B20 RuGe, uniaxial [001] strain of +1.5% / r²SCAN+rVV10 (remark: doubtful: the gap is so narrow that the bands may be crossed or inverted) / calculated bandgap energy: 0.1 eV; vs experiment: unstrained RuGe (B20 cubic, P213): band gap 0.15 eV (ceramic, electrical resistivity)
Al₂SiSe (space group I-42d), at 4 GPa / SCAN / calculated bandgap energy: 1.3 eV